PBE0@PBE predicts that monoclinic ordered W₀.₅Mo₀.₅SSe (space group Pm) ((001) in-plane biaxial strain of +3%) has a calculated band gap Eg of 1.48 eV. In experiments on W0.5Mo0.5SSe (alloy, P63/mmc), the optical gap is 1.74 eV (nanostructure, UV-Vis absorbance).
r²SCAN predicts that Ta2O5 (space group Pmmn) has a calculated band gap Eg of 2.87 eV. Experimentally, Ta2O5 (phase not stated) has a band gap of 4.0 eV.
PBE0@PBE predicts that triclinic Al₅InAs₃P₃ (space group P1) (+2.4% [100] uniaxial strain) has a calculated band gap Eg of 2.69 eV.
LDA gives Nb2Mo4IrPt (space group Pm) (+1.6% uniaxial strain along [010]) a calculated band gap Eg of 0.00 eV.
HSE06@PBE gives AlB3N3P (space group Cm) (+3% biaxial strain in the (001) plane) a calculated band gap Eg of 2.08 eV.
PBEsol gives a sheet of Bi₂SeTe₂ a calculated band gap Eg of 0.82 eV.
PBEsol gives a sheet of VS₂ (vanadium disulfide) (uniaxially strained in-plane by +3%, normal to a shortest lattice vector) a calculated band gap Eg of 0.00 eV.
PBE predicts that orthorhombic ordered HfSn₀.₅Ge₀.₅O₄ (space group Immm) has a calculated band gap Eg of 2.09 eV.
HSE06@PBE gives cubic potassium hexabromorhenate (space group Fm-3m) ((111) in-plane biaxial strain of +2%) (remark: not the ground state) a calculated band gap Eg of 2.59 eV.
PBEsol predicts that FeSi-type PtGa has a calculated band gap Eg of 0.00 eV. In the lab, it shows a band gap of 0 eV (B20, a metal, no gap).
HSE06@PBE gives Cd4Se3Te (space group Cm) (+1.12% shear strain between [010] and [100]) a calculated band gap Eg of 1.04 eV.
PBE predicts that TiS (space group R-3m) has a calculated band gap Eg of 0.00 eV.
r2SCAN+rVV10 predicts that rhombohedral Cd₂PI (space group R3m) ((0001) in-plane biaxial strain of -1.5%) has a calculated band gap Eg of 0.37 eV.
AM05 predicts that rhombohedral ordered Cd₀.₅Zn₀.₅S (space group R3m) has a calculated band gap Eg of 1.37 eV.
rev-vdW-DF2 predicts that monoclinic ordered RuGe₀.₅Si₀.₅ (space group P2₁) ((001) in-plane biaxial strain of +1%) (remark: doubtful: the gap is so narrow that the bands may be crossed or inverted) has a calculated band gap Eg of 0.11 eV. Measurements on unstrained RuGe0.5Si0.5 (alloy, P213) find a band gap of 0.2 eV (electrical transport).
vdW-DF-C09 gives orthorhombic ordered AlAs₀.₇₅Sb₀.₂₅ (space group Amm2) a calculated band gap Eg of 0.83 eV.
PBE gives monoclinic FeNiS₄ (space group P2/m) (+1% [100] uniaxial strain) a calculated band gap Eg of 0.00 eV.
optB88-vdW gives monoclinic GeSi₂C₃ (space group Cm) a calculated band gap Eg of 0.00 eV.
HSE06@PBE gives orthorhombic ordered InSe₀.₅S₀.₅ (space group Pmn2₁) (under 2 GPa pressure) a calculated band gap Eg of 1.11 eV.
PBE+U gives rhombohedral ordered NaTa₀.₅Nb₀.₅O₃ (space group R3) a calculated band gap Eg of 2.72 eV.
r²SCAN gives Sr2BiTaO6 (space group Pmm2) a calculated band gap Eg of 2.04 eV.
HSEsol predicts that tetragonal ordered SrZr₀.₅Ti₀.₅O₃ (space group P4/mmm) has a calculated band gap Eg of 3.22 eV.
GW (G0W0@PBE) gives InAl2P3 (space group P3m1) (+2% uniaxial strain along [1-100]) a calculated band gap Eg of 1.81 eV.
GLLB-SC gives 2H-CuInO2 (space group P63/mmc) a calculated band gap Eg of 1.57 eV.
PBEsol predicts that monoclinic NaCrO₂ (sodium chromite) (space group C2/m) ((001) in-plane biaxial strain of -4.5%) has a calculated band gap Eg of 1.11 eV.
HSE06@PBE predicts that 8H-SiC (space group P63mc) (+1% uniaxial strain along [1-100]) has a calculated band gap Eg of 2.62 eV. Experimentally, unstrained SiC (8H, P63mc) has a band gap of 2.86 eV (indirect, exciton gap).
GW (G0W0@PBE) predicts that trigonal AlBN₂ (space group P3m1) (under 8 GPa pressure) has a calculated band gap Eg of 5.50 eV.
r²SCAN predicts that Fe (space group Fm-3m) (+3% biaxial strain in the (110) plane) has a calculated band gap Eg of 0.00 eV. As measured, unstrained Fe (Im-3m) has a band gap of 0 eV (a metal, no gap).
PBE+D4 gives monoclinic Ga₃Al₃N₅As (space group Cm) a calculated band gap Eg of 0.00 eV.
GLLB-SC predicts that tetragonal ZrGeO₄ (zirconium germanate) (space group P-4m2) (under 6 GPa pressure) has a calculated band gap Eg of 3.02 eV.
revPBE gives trigonal MoSiC₂ (space group P3m1) (ordering with P3m1 symmetry, 25% of pairs unlike) a calculated band gap Eg of 0.00 eV.
LDA predicts that Li3AsO4 (space group Pmn21) (-1.2% uniaxial strain along [001]) has a calculated band gap Eg of 4.07 eV.